First-principles data

Cs2Ba4CuZn4Ge4Si25 (I-4, No. 82), compare: mixture
functional: LDA
volume in the local-density approximation: 20.67 Å^3/atom
E_form calculated within the LDA: -0.231 eV atom⁻¹

ordered CaHf0.5Zr0.5O3 (P21/c, No. 14)
functional: r²SCAN, of the electrons alone, at long wavelengths
birefringence: 0.019

ordered In0.5Al0.5P (Pmn21, No. 31)
functional: HSE06
computed smallest direct band-gap energy Eg,dir: 2.08 eV
experimental value: In0.5Al0.5P (alloy, F-43m): smallest direct gap = 2.69 eV (film, 5 K)

Na2ZrO3 (Fddd, No. 70)
functional: r²SCAN
magnetic moment: 0.0 μ_B/atom

Ca2Zr5O12 (P-1)
functional: r²SCAN
formation enthalpy: -3.7 eV atom⁻¹

(311)-oriented Zr2W3Re surface (P4332, No. 212)
functional: r²SCAN
E_surf: 3.1 J m⁻²

NiGeO3 (R-3, No. 148)
functional: r²SCAN+U
formation enthalpy: -1.7 eV atom⁻¹

Mn3Al2Si4 (C222), interstitial H
functional: r²SCAN
relaxation volume of one H interstitial: 5.6 Å^3
change in the cell's net magnetic moment due to a single hydrogen interstitial: 0.62 μ_B

Al2S3 (C2/m, No. 12)
functional: r²SCAN
rigidity modulus: 46 GPa
Young's modulus: 116 GPa

SrAu2S2 (I41/amd, No. 141)
functional: r²SCAN+rVV10
V/N: 24 Å^3/atom

Mg5Rh2Pt4Tl (P4/mmm, No. 123)
functional: GGA-PBEsol
crystal density: 11.70 g/cc
energy above the lowest-energy combination of other phases: 39 meV/atom
DOS at the Fermi level: 0.26 per eV per atom

(100)-oriented Tl2MgO4 surface (P4122, No. 91)
functional: r²SCAN
remark: may be polar
E_surf: 1.1 J m⁻²